orthorhombic As₂O₅ | HSEsol | calculated direct gap E_g^dir 3.99 eV
rock salt SrS, r2SCAN+rVV10 optimized structure | mTASK | calculated direct gap E_g^dir 4.99 eV [experiment: smallest direct gap 4.83 eV (NaCl type, single crystal, 2 K, direct gap at X point)]
Li2In2GeSe6 (Cc) | r2SCAN meta-GGA | calculated direct gap E_g^dir 1.67 eV [experiment: band gap 2.3 eV]
marcasite-type OsP₂ | rev-vdW-DF2 | calculated direct gap E_g^dir 1.08 eV
K₂Mn(SO₄)₂·2H₂O (P1̄) | r2SCAN meta-GGA | calculated direct gap E_g^dir 3.96 eV
CaMgSiO₄ olivine | r2SCAN+rVV10 | calculated direct gap E_g^dir 5.42 eV
sillenite-type Bi₁₂SiO₂₀, based on the r2SCAN crystal structure | G0W0 from HSE06 | calculated direct gap E_g^dir 4.47 eV
ThOS (P4/nmm), based on the r2SCAN crystal structure | HSE06 hybrid DFT | calculated direct gap E_g^dir 2.05 eV [experiment: optical gap 2.22 eV (at an unstated temperature, by optical absorption, on a single crystal)]
orthorhombic SrZrO₃ (Pnma), based on the r2SCAN crystal structure | QSGW | calculated direct gap E_g^dir 7.19 eV
orthorhombic ZnSiN2 (Pna21), on the r2SCAN structure | evGW0 | calculated direct gap E_g^dir 5.80 eV
wolframite InNbO₄ | BEEF-vdW | calculated direct gap E_g^dir 3.26 eV
orthorhombic Ag₂SO₄ (Fddd) | RPBE | calculated direct gap E_g^dir 1.84 eV
CsIO₃ (R3m) | r2SCANh | calculated direct gap E_g^dir 4.28 eV [experiment: band gap 4.2 eV (powder)]
BiCdO2Cl (P21/m) | r2SCANh | calculated direct gap E_g^dir 4.26 eV
paraelectric SbSI (Pnma) | HSEsol | calculated direct gap E_g^dir 2.34 eV [experiment: smallest direct gap 1.88 eV (paraelectric, along c, 298 K, E parallel to c, absorption edge)]
AsSeI (P2₁/c), r2SCAN+rVV10 optimized structure | B3LYP (remark: it relaxed far from the starting structure) | calculated direct gap E_g^dir 2.52 eV
Eu₃In₂P₄ (Pnnm) | B3LYP | calculated direct gap E_g^dir 0.85 eV [experiment: band gap 0.5 eV (approximate, from Eg/2kT fit over 130-300 K, resistivity vs temperature)]
Bi4Ge3O12 (I-43d) | HSEsol | calculated direct gap E_g^dir 5.00 eV [experiment: band gap 4.1 eV (eulytite, 298 K, approximate value)]
argyrodite-type Ag₇AsS₆, based on the r2SCAN crystal structure | mTASK | calculated direct gap E_g^dir 1.41 eV
PbCrO₄ (P2₁/c), based on the r2SCAN crystal structure | DD-RSH-CAM with spin-orbit coupling | calculated direct gap E_g^dir 3.76 eV [experiment: band gap 2.3 eV]
Ba₂YInSe₅ (Cmc2₁) | HSEsol | calculated direct gap E_g^dir 2.02 eV [experiment: band gap 2.31 eV (powder, diffuse reflectance)]
ZrW2O8 (P213), on the r2SCAN structure | CAM-B3LYP | calculated direct gap E_g^dir 8.43 eV [experiment: optical gap 4.0 eV (at an unstated temperature)]
zinc blende ZnTe, r2SCAN+rVV10 optimized structure | G0W0 from HSE06 | calculated direct gap E_g^dir 2.82 eV [experiment: band gap 2.39 eV (2 K)]
β-MnS (F-43m) | vdW-DF2 | calculated direct gap E_g^dir 1.36 eV
K₃CdB₅O₁₀ (P2₁/c), based on the r2SCAN crystal structure | HSE06 hybrid DFT (remark: it relaxed far from the starting structure) | calculated direct gap E_g^dir 5.73 eV
RuSe₂ (Pa3̄) | B3LYP | calculated direct gap E_g^dir 2.16 eV
orthorhombic Ag₂CrO₄, based on the r2SCAN crystal structure | G0W0 from PBE | calculated direct gap E_g^dir 2.43 eV
C40 CrSi₂ | HSE06 hybrid DFT | calculated direct gap E_g^dir 1.62 eV [experiment: smallest direct gap 0.67 eV (optical absorption)]
NaGe₃P₃ (Pmc2₁), based on the r2SCAN crystal structure | G0W0 from r2SCAN | calculated direct gap E_g^dir 2.31 eV
calcite-type GaBO3 (R-3c) | LAK | calculated direct gap E_g^dir 4.96 eV
Sc₃CrO₆ (R3̄) | HSE06 hybrid DFT | calculated direct gap E_g^dir 5.04 eV
1T-ZrSe2 (P-3m1), on the r2SCAN+rVV10 structure | G0W0 from r2SCAN, plus r2SCAN's shift by spin-orbit coupling | calculated direct gap E_g^dir 1.88 eV [experiment: smallest direct gap 1.61 eV]